Calculated properties

| Compound | Space group | Method | V/N [Å3/atom] | measured |
|---|---|---|---|---|
| rhombohedral HfPbO3 | #167 | HSE06 | 13.8 | HfPbO3 (Pbam): volume 14.12 Å³/atom (diffraction) |
| rhombohedral ordered CuCNSe0.75S0.25 | #160 | PET-OMat-S (machine-learned potential) | 19.5 | - |